DFT results

orthorhombic WO3 (tungsten(VI) oxide) [Pnma, no. 62] by G0W0@r2SCAN → theoretical fundamental band gap from G₀W₀ 2.79 eV [lab value: WO3 (phase not stated): band gap 2.8 eV (indirect, approximate)]
tetragonal LiAlSi2N4 [I-4, no. 82] by DFT-r2SCAN → rigidity modulus 134 GPa, elastic modulus 329 GPa
SiC: 4H-SiC with 2 C and 1 O added, and 1 Si removed, in charge state −1, structure aaeb2e by PBEsol → energy referenced to the starting point 1.36 eV
tetragonal cesium mercury fluoride Cs2HgF4 [I4/mmm, no. 139] by DFT-r2SCAN → splitting between the top two valence bands at the VBM 0.17 eV, smallest vertical gap to the next band up among states near the conduction band edge 3.79 eV, smallest separation ΔE_min to the next band for near-edge hole states 0.09 eV
cubic NpO2 (neptunium(IV) oxide) [Fm-3m, no. 225] by DFT-HSE06 → average volume per atom 13.2 A^3/atom [lab value: volume 13.37 Å³/atom (diffraction)]
rhombohedral calcium magnesium tin oxide CaMgSn2O6 [R3, no. 146] by DFT-r2SCAN → E_f -2.36 eV/atom
α-lithium hexahydroaluminate by DFT-r2SCAN → net magnetic moment μ 0.00 μB per atom
cubic palladium bismuth hydride Pd3BiH [Pm-3m, no. 221] by r2SCAN+rVV10 → E_f -0.17 eV/atom
monoclinic barium bismuth indium oxide Ba2BiInO6 [C2/m, no. 12] by DFT-r2SCAN → theoretical lowest direct bandgap 0.71 eV
tetragonal Cs3MgBrCl4 [I4/mcm, no. 140] by r2SCAN+rVV10 → net magnetic moment μ 0.00 μB per atom
CoRhO2(OH)2 [Cm], no spin by r2SCAN+rVV10 → average volume per atom 8.4 A^3/atom
tetragonal PTO [P4mm, no. 99] by DFT-HSE06 → theoretical lowest direct bandgap 3.57 eV
CeMgNi4 [F-43m], (100) surface, no spin by r2SCAN+rVV10 → surface formation energy 1.92 J/m²
Si: silicon with 2 P added and 3 Si removed, in charge state +1, structure fa2a34 by DFT-r2SCAN → energy referenced to the starting point -0.89 eV
monoclinic TlBiO2(NO3)2 [P2/c, no. 13] by r2SCAN+rVV10 → average volume per atom 11.9 A^3/atom
rhombohedral RhF3 (rhodium trifluoride) [R-3c, no. 167] by r2SCAN+rVV10 → average volume per atom 11.4 A^3/atom [lab value: volume 11.64 Å³/atom (diffraction)]